First-principles data

orthorhombic Rh2Co3Cu3Al8 in Pmm2, orthorhombic; PET-OMat-S (machine-learned potential); V/N: 12.7 Å³ per atom
trigonal CdZn4S5 in P3m1, trigonal; GGA-PBEsol; V/N: 20.3 Å³ per atom
tetragonal Sr2HfSnO6 in P4/mmm, tetragonal; GGA-PBE; V/N: 14.1 Å³ per atom
rutile TiO2 in P42/mnm, -0.8% uniaxial strain along [001]; PET-OMat-S (machine-learned potential); V/N: 10.7 Å³ per atom; vs lab value: unstrained TiO2 (P42/mnm): volume = 10.38 Å³/atom (diffraction)